First-principles data

We ran r²SCAN on tetragonal zircon BVO (biaxially strained by +1.2% in the (001) plane) and found that its average volume per atom is 14.6 Å3/atom. As measured, unstrained BiVO4 (I41/amd) has a volume of 14.63 Å³/atom (diffraction).
When Ga1 Ti3 (space group #139) is calculated with r²SCAN, the electronic DOS in a window of about ±0.2 eV centered on the Fermi energy is 0.846 states/eV per atom and the mean magnitude of the group velocity on the Fermi surface is 2.746 10⁵ m/s.
We ran r²SCAN+rVV10 on S6 Sn2 Ti1 (space group #162) and found that its volumetric mass density is 3.987 g cm⁻³, its avg. NN distance rNN is 2.491 Å, its cell length a is 6.246 Å, its cell parameter along the c axis is 5.888 Å and its avg. NN distance at the Ti site (6 neighbors) is 2.471 Å.
When MgBi2O6 (space group P-31m) is calculated with r²SCAN, the elastic stiffness coefficient c44 is 52.20 GPa, the Poisson's ratio νH in the Hill approximation is 0.297, the polycrystalline longitudinal elastic wave velocity vl is 4.821 km s⁻¹, the S-wave velocity of the polycrystalline material is 2.591 km s⁻¹ and the elastic Debye temperature θD is 367.5 K.
We ran r²SCAN+rVV10+SOC on C6H6INO (space group #4) (at 1 GPa) and found that its mh* (harmonic average over directions) is 1.548 m0.
We ran SevenNet-l3i5 (machine-learned potential) on Ag1 Li2 Sc1 (space group #225) and found that its E_f is -0.04 eV/atom.
We ran LDA on HfPtS4 (space group P1) (at 1.5 GPa) and found that its average electron effective mass is 0.68 m0.
We ran Stillinger-Weber (force field) on S3 Se4 Zn7 (space group #44) (biaxially strained by -1% in the (001) plane) and found that its average volume per atom is 21.4 Å3/atom.
We ran MACE-MPA-0 (machine-learned potential) on Ni3 S1 Se1 Tl2 (space group #160) and found that its lowest ω_opt(Γ) (< 0 if imaginary) is 49.16 1/cm.
We ran PBEsol+D3 on I1 S2 (space group #12) and found that its calculated direct band gap is 0.742 eV.
When Cs2 F5 Mn1 (space group #123) (biaxially strained by +1.5% in the (001) plane, cell otherwise fixed) is calculated with r²SCAN (remark: not the ground state), the maximum local spin moment is 3.303 Bohr magnetons.
When Ba4AgAu2Bi (space group R3m) (R3m order with 75% unlike pairs) is calculated with HSE12s (remark: doubtful: it includes the strain energy of another functional's geometry), the E − E(R-3m ordering) is 0.605 meV atom⁻¹.
We ran r²SCAN on Ag1 Au8 (space group #139) (ε_[110] = -0.5%, uniaxial) and found that its electronic DOS in a window of about ±0.2 eV centered on the Fermi energy is 0.236 states/eV per atom.
We ran mTASK on Ga2Al2NP3 (space group P3m1) (+3% uniaxial strain along [0001]) and found that its calculated direct band gap is 1.286 eV.
When Y3InS6 (space group Cmc21) (-1.5% uniaxial strain along [100]) is calculated with GGA-PBEsol, the strain energy is 1.938 meV atom⁻¹ and the applied uniaxial stress (σ > 0 for tension) is -1.774 GPa.
When C2 Hf1 Nb3 P2 (space group #156) is calculated with r²SCAN, the electronic DOS in a window of about ±0.2 eV centered on the Fermi energy is 0.244 states/eV per atom.
When Ag2 Ba1 Mg1 O8 Ta2 (space group #147) is calculated with LDA (remark: doubtful: it includes the strain energy of another functional's geometry), the E_f is -2.56 eV/atom.
We ran r²SCAN on Cu4 Nb3 Ni8 Ta1 (space group #42) (at 5 GPa) and found that its electronic DOS in a window of about ±0.4 eV centered on the Fermi energy is 0.568 states/eV per atom.
When XA-type Fe2CoSi is calculated with GGA-PBEsol, the elastic Debye temperature θD is 552.5 K.
We ran HSEsol on Se3 Te5 V2 W2 (space group #156) and found that its maximum local spin moment is 1.353 Bohr magnetons.
When SrHfO3 (space group P4mm) is calculated with HSE06@PBE, the calculated direct band gap is 5.878 eV. As measured, SrHfO3 (Pnma) has a band gap of 6.1 eV (film, spectroscopic ellipsometry).
When Fe1 Pt3 (space group #139) is calculated with BEEF-vdW (remark: not the ground state), the calculated energy gap is 0.00 eV.
When Ag2 As1 Bi1 Se4 (space group #74) is calculated with r²SCAN, the cell length a is 7.973 Å, the lattice constant b is 8.181 Å, the cell parameter along the c axis is 11.40 Å, the volumetric mass density is 7.287 g cm⁻³ and the avg. NN distance rNN is 2.816 Å.
When Ge1 O1 Rb1 (space group #139) is calculated with MN12-L, the electronic DOS in a window of about ±0.2 eV centered on the Fermi energy is 0.198 states/eV per atom.